| formula | symmetry | case | theory | remark | result | experiment |
|---|---|---|---|---|---|---|
| rock-salt PbTe | Fm-3m | - | PBEsol0 | - | calculated bandgap 1.52 eV | band gap 0.3 eV (298 K) |
| hexagonal close-packed Lu | - | - | PBEsol | - | min. optical phonon freq. at Γ (imag. as negative) 72.51 cm-1; ρ$_{ab}$ (phonon-limited, 300 K) 53.62 μΩ-cm; ρ$_{ph}$(300 K) along c 24.76 μΩ-cm; electron-phonon mass enhancement parameter λ 0.573; average distance an electron travels between collisions at room temperature 2.683 nm | resistivity 76.6 μΩ cm (in the basal plane, 295 K, handbook value), resistivity 34 μΩ cm (single crystal, along c, 298 K), electron–phonon coupling constant 0.31 |
| Al$_{2}$Zr | P6/mmm | - | PBEsol | - | formation energy -0.45 eV/atom | Al2Zr (P63/mmc): formation enthalpy -162 kJ/mol (Knudsen effusion) |
| Si$_{5}$Sn | I$\bar{4}$m2 | - | PET-OMAD-S (machine-learned potential) | - | bulk modulus K 76 GPa | - |
| zinc-blende AlP | F$\bar{4}$3m | -0.8% biaxial strain in the (110) plane | LDA | - | mean atomic volume 19.8 Å³/atom | - |
| AgCo$_{2}$Ta | P4/mmm | - | r2SCAN | doubtful: it includes the strain energy of another functional's geometry | formation energy 0.24 eV/atom | - |
| AlMoNbTi | F$\bar{4}$3m | on the lattice of TiNbMoRu | r2SCAN | - | bulk modulus K 208 GPa | - |
| MgO$_{2}$Zn | P$\bar{4}$m2 | - | PBEsol | - | calculated direct gap E$_{g}$,dir 1.913 eV | MgO2Zn (alloy, P63mc): band gap 4.5 eV (film) |